DFT results

BN (P-6m2), +0.5% uniaxial strain along [0001]
functional: DD-PBE0
calculated bandgap energy: 6.48 eV
observed: unstrained BN (P-6m2): optical gap = 6.04 eV (deep-UV cryogenic micro-photoluminescence of the exciton)

HgGa4Sb4Te (No. 160)
functional: vdW-DF-cx
calculated bandgap energy: 0.00 eV